Simulation summary

[DFT (r2SCAN)] ordered ZnS0.4Te0.6 (R3m), uniaxial strain ε = -2.25% along [1-100]: hole effective mass mh* harmonically averaged over directions = 0.278 m₀
[rev-vdW-DF2] hexagonal GaTe: enthalpy of formation = -0.3 eV/atom [expt.: GaTe (C2/m): formation enthalpy -78.8 kJ/mol (298 K, calorimetry)]
[PET-OMat-S (machine-learned potential)] Fe2RuPd2Ni3 (Pmm2) (remark: without LO-TO splitting): highest Γ-point phonon frequency = 251 cm^-1
[rev-vdW-DF2] SnSb2Se2Te2 (R3m), +1% uniaxial strain along [1-100]: strain energy per atom = 0.459 meV per atom, uniaxial stress σ (positive in tension) = 0.497 GPa
[DFT (LDA)] ordered AlAs0.5Sb0.5 (P4/mmm), at a pressure of 2 GPa: electronic DOS in a window of about ±0.2 eV centered on the Fermi energy = 0.513 states/eV per atom
[PET-OMat-S (machine-learned potential)] intermetallic YZrPt4 (F-43m): enthalpy of formation = -0.9 eV/atom
[DFT-PBE] niobium carbide (NbC) (P6_3/mmc), using the NbN cell parameters: electronic DOS in a window of about ±0.2 eV centered on the Fermi energy = 0.546 states/eV per atom, mean magnitude of the group velocity on the Fermi surface = 4.294 10⁵ m/s, modulus of rigidity (Hill average) = 135.5 GPa, polycrystalline Young's modulus (Hill) = 360.5 GPa, elastic tensor component C11 = 621.4 GPa, elastic tensor component C12 = 238.6 GPa [expt.: unstrained NbC (B1, Fm-3m): shear modulus 188 GPa (300 K); unstrained NbC (Fm-3m): Young's modulus 580 GPa]
[DFT (LDA)] zinc-blende FeO (F-43m) (remark: not the ground state; without LO-TO splitting): highest Γ-point phonon frequency = 353 cm^-1 [expt.: FeO (rock salt, Fm-3m): highest zone-centre phonon 320 cm⁻¹ (inelastic neutron scattering)]
[MACE-MPA-0 (machine-learned potential)] brownmillerite-type Sr2In2O5, uniaxial strain ε = -0.8% along [100]: strain energy per atom = 0.288 meV per atom, uniaxial stress σ (positive in tension) = -0.708 GPa
[DFT-PBEsol] zinc gallium aluminum oxide (ZnGaAlO4) (Imma): cell volume per atom = 10 Å^3/atom
[DFT-PBEsol] intermetallic TiTaCo2Al8 (Imm2), +1% (001) biaxial strain: a-axis length = 4.091 Å, b-axis length = 6.904 Å, lattice parameter c = 12.27 Å, mass density = 5.393 g/cm³, mean distance to the closest neighbouring atom = 2.591 Å, shortest bond length from Ti to its first coordination sphere = 2.645 Å
[DFT-PBE] manganese nickel copper antimonide (Mn2NiCuSb2) (R3m), uniaxial strain ε = -1.6% along [0001]: net spin moment = 1.5 Bohr magnetons per atom